Within HSE06 hybrid DFT, K2S2O5 in P21/m (-2.25% biaxial strain in the (001) plane, other dimensions held) is found to have a theoretical bandgap of 4.93 eV. tetragonal AgMnCdAlO4 in I-4 was studied in PBEsol+DMFT, where its theoretical bandgap equals 1.32 eV. Hf2N2O in I4/mmm was studied in DD-r²SCANH, where its theoretical bandgap equals 3.74 eV. anatase TiO2 in I41/amd (+0.8% uniaxial strain along [001]) was studied in DD-RSH-CAM, where its theoretical bandgap equals 4.68 eV. When unstrained TiO2 (I41/amd) is measured, the optical gap is 3.2 eV (the edge, not the first allowed direct transition, at room temperature, by optical absorption). orthorhombic Ru2CuPtO8 in Immm was studied in r2SCAN meta-GGA, where its theoretical bandgap equals 0.00 eV. Within optB88-vdW, trigonal In6P5Sb in P3m1 is found to have a theoretical bandgap of 0.00 eV. In the lab, In6P5Sb (alloy, F-43m) shows a band gap of 1.03 eV (film, 10 K, fit to optical absorption spectrum). γ-Si3N4 (+3.6% shear strain between [001] and [110]) was studied in GFN1-xTB (tight binding), where its theoretical bandgap equals 4.05 eV. In the lab, unstrained Si3N4 (Fd-3m) shows a band gap of 4.85 eV (powder, soft X-ray emission and absorption). orthorhombic Hf3VCN3 in Pmmm was studied in SCAN+rVV10, where its theoretical bandgap equals 0.00 eV. Within HSE03, rhombohedral PtAgCu3 in R3m is found to have a theoretical bandgap of 0.00 eV. orthorhombic Fe2BiSbO8 in Immm was studied in TASK, where its theoretical bandgap equals 1.36 eV. hexagonal KYS2 in P63/mmc (on the lattice of RbYS2) was studied in r2SCAN meta-GGA, where its theoretical bandgap equals 2.81 eV. When KYS2 (R-3m) is measured, the band gap is 4.01 eV (doped, band edge in photoluminescence excitation). Within TASK, MgGeZn2O4 in Pmm2 is found to have a theoretical bandgap of 2.86 eV. trigonal In2GaAl3N6 in P31m was studied in r2SCAN meta-GGA, where its theoretical bandgap equals 1.96 eV. Within HSE12s, orthorhombic Ca2SiAl in Cmcm (on the lattice of Ca2GaAl) is found to have a theoretical bandgap of 0.00 eV. tetragonal Ba4SiP in P4/mmm was studied in HSE06 hybrid DFT, where its theoretical bandgap equals 0.00 eV. SiAsH in R3m (on the lattice of SiPH) was studied in HSE06+D3(BJ), where its theoretical bandgap equals 2.33 eV.